First-principles data

According to HSE06@PBE, the (110) surface of zinc-blende AlP (F-43m) (11.6 Å film) has a calculated bandgap energy of 1.94 eV. Experimentally, bulk AlP (F-43m) has a band gap of 2.45 eV (300 K, indirect absorption edge).

At the optB88-vdW level, rhombohedral TlBiSeTe (112̄0) (R3m) (6.6 Å film) shows a calculated bandgap energy of 0.29 eV.

At the GGA-PBEsol level, fcc Ir (001) (Fm3̄m) (11.5 Å film) shows a calculated bandgap energy of 0.00 eV. Experimentally, bulk Ir (Fm-3m) has a band gap of 0 eV (a metal, no gap).

According to HSE06@PBE, alpha-quartz SiO₂ has a calculated bandgap energy of 7.79 eV. Experiment gives it an optical gap of 8.5 eV (the onset of absorption, not the exciton's peak, at 80 K, by optical absorption, on a single crystal).

According to LAK, orthorhombic MgCdAl₂In₂S₈ (Imm2) has a calculated bandgap energy of 2.63 eV.

At the HSE06@PBE level, wurtzite ZnTe shows a calculated bandgap energy of 2.25 eV. Measurements on ZnTe (P63mc) find a band gap of 2.3 eV (nanostructure, micro-photoluminescence of single nanowires at room temperature).

According to GGA-PBEsol, orthorhombic Pb₃Se₂Te (Immm) has a calculated bandgap energy of 0.35 eV.

At the HSE06@PBE level, a sheet of monoclinic Sb₄S₃Te₃ (C2/m) (2 layers) shows a calculated bandgap energy of 0.62 eV.

According to LDA (VWN), a sheet of monoclinic TiVTe₄ (P2/m) (2 layers) has a calculated bandgap energy of 0.00 eV.

At the HSE06@PBE level, monoclinic In₂GaAlN₄ (Cm) shows a calculated bandgap energy of 1.74 eV.

According to AM05, tetragonal Pb₃SeTe₂ (110) (I4/mmm) (6.3 Å film) has a calculated bandgap energy of 1.04 eV.

At the RPBE level, a (010) film of CdHgZnTe3 (about 9 Å thick ({100} on the underlying tetragonal axes)) shows a calculated bandgap energy of 1.13 eV.

At the HSE06@PBE level, orthorhombic LaSO (110) (Cmce) (10.7 Å film) shows a calculated bandgap energy of 2.90 eV. In the lab, bulk LaSO (Cmce) shows a band gap of 2.56 eV (powder, diffuse reflectance).

At the HSEsol level, monoclinic HfTiO₄ (010) (P2₁/m) (5.5 Å film) shows a calculated bandgap energy of 5.27 eV. Measurements on HfTiO4 (orthorhombic, Pbcn) find an optical gap of 3.42 eV (film, annealed, indirect allowed transition, XPS Hf:Ti 0.38:0.62, optical absorption).

According to GGA-PBE, rhombohedral Ga₅PAs₄ (112̄0) (R3m) (7.9 Å film) has a calculated bandgap energy of 1.00 eV. As measured, bulk GaP0.2As0.8 (alloy, F-43m) has a band gap of 1.65 eV (300 K, direct, electroreflectance).

According to PBE+D3(BJ), a sheet of berndtite (SnS₂) (P3̄m1) (1 layer) has a calculated bandgap energy of 1.59 eV. Measurements on SnS2 (P-3m1) find a band gap of 2.27 eV (monolayer).

According to GGA-PBEsol, the (11-20) surface of GeS (R3m) (11.3 Å film) (remark: doubtful: the cells may differ in a second way, such as a distortion that only some of them made, so their differences needn't come from the stated change) has a calculated bandgap energy of 0.74 eV. In the lab, bulk GeS (orthorhombic layered, Pnma) shows a band gap of 1.69 eV (80 K, optical absorption).

At the HSEsol level, monoclinic AlGa₃PAs₂Sb (Cm) shows a calculated bandgap energy of 1.14 eV.

According to HSE03, HfZrTi2O8 (P1) has a calculated bandgap energy of 3.83 eV.

At the GGA-PBEsol level, rhombohedral TiRh (112̄0) (R3̄m) (5.9 Å film) shows a calculated bandgap energy of 0.00 eV. As measured, bulk TiRh (phase not stated) has a band gap of 0 eV (a metal, no gap).

At the DFT-LDA level, tetragonal HfW₂CrN₂ (P4mm) shows a calculated bandgap energy of 0.00 eV.

At the PBE0@PBE level, a (001) film of Li4NH (about 10 Å thick, with Ag for the outermost Li) shows a calculated bandgap energy of 2.79 eV.

According to vdW-DF-cx, a sheet of rhombohedral ScSbSe₂Te (R3m) (2 layers) has a calculated bandgap energy of 0.45 eV.

At the HSE06@PBE level, a sheet of rhombohedral SnHfO₃ (R3̄) (2 layers) shows a calculated bandgap energy of 3.33 eV.